Q: What does MACE-MPA-0+D3(BJ) (machine-learned potential) give for Cd2SnGeP4 (I-4) (under biaxial strain of +2.4% in the (100) plane)?
A: The volume is 24.3 Å³/atom.

Task: estimate the PBEsol result for MgHg4STe4 (Imm2).
Answer: shear modulus (Hill average) 13.74 GPa, Young's modulus (Hill average) 37.28 GPa, Poisson's ratio (Hill average) 0.357, longitudinal speed of sound in a polycrystal 2.945 km/s, transverse speed of sound in a polycrystal 1.390 km/s and elastic Debye temperature 146.7 K

Q: What does PBEsol give for delafossite LaCuO2 (R-3m)?
A: The volume is 17.7 Å³/atom.
As measured, LaCuO2 (R-3m) has a volume of 18.10 Å³/atom (diffraction).

Q: What does r2SCAN+rVV10 give for 6R-PbI2 (R-3m)?
A: The lattice constant a is 4.568 Å, the lattice constant c is 21.32 Å, the density is 5.960 g/cm³ and the mean distance to the nearest neighbour is 3.240 Å.
When it is measured, a = 4.557, c = 20.937 Å (diffraction). When PbI2 (hexagonal, layered, P-3m1) is measured, the density is 6.2 g/cm³.